Computed values

According to PBEsol, zirconium molybdenum nitride (ZrMo3N4) (P-3m1) has a bulk modulus of 340 GPa. At the PW91 level, AuSn2 intermetallic (Fm-3m) shows a volume of 26 Å³ per atom. Experiment gives AuSn2 (Pbca) a volume of 23.72 Å³/atom (diffraction). According to SCAN, a two-dimensional (2D) nanosheet of WSSe (in-plane ε_xx = ε_yy = -1%) has an energy relative to the unstrained cell of 3.426 meV/atom and a mean in-plane stress, positive in tension of -1.807 N/m. At the PBE level, hafnium niobium silicide (HfNb3Si4) (Pm) shows a density of states within about 0.2 eV of the Fermi level of 0.527 states/eV per atom. According to MACE-MPA-0 (machine-learned potential), magnesium scandium lead oxide (MgSc2PbO6) (P-6m2) has a volume of 13 Å³ per atom. At the GW (G₀W₀@PBE) level, SnSiC2 (P6_3mc) (in the unit cell of PbSiC2) shows a calculated band gap of 2.1 eV. According to PBE, Sr2CaO3 (P-3m1) (-2.4% biaxial strain in the (0001) plane) has a calculated band gap of 3.3 eV. At the LDA (VWN) level, lanthanum gold oxide (LaAuO2) (P-6m2) shows a density of states at the Fermi level of 0.299 states/eV per atom and a mean Fermi velocity of 3.204 10⁵ m/s. According to rigid-ion Morse (force field), ZrO2 (P42/nmc) (+1.5% shear strain between [001] and [100]) (remark: doubtful: this method may have relaxed the cell to another structure than the given one) has an energy relative to the unstrained cell of 0.858 meV/atom and a shear stress of 1.667 GPa. According to PET-OMAD-S+D3(BJ) (machine-learned potential), CdI2-type hafnium disulphide (+1.12% [1-100]/[11-20] shear strain) has a lowest optical phonon at the zone centre (negative if imaginary) of 153.8 cm⁻¹. At the PET-OMat-S (machine-learned potential) level, Mg3SSe2 (I-4m2) shows a volume of 26 Å³ per atom. According to PBEsol, potassium magnesium hydride (K2MgH4) (I4/mmm) (ε_biax = +3.6% in the (001) plane) has an energy relative to the unstrained cell of 6.527 meV/atom and a mean in-plane stress, positive in tension of 1.768 GPa.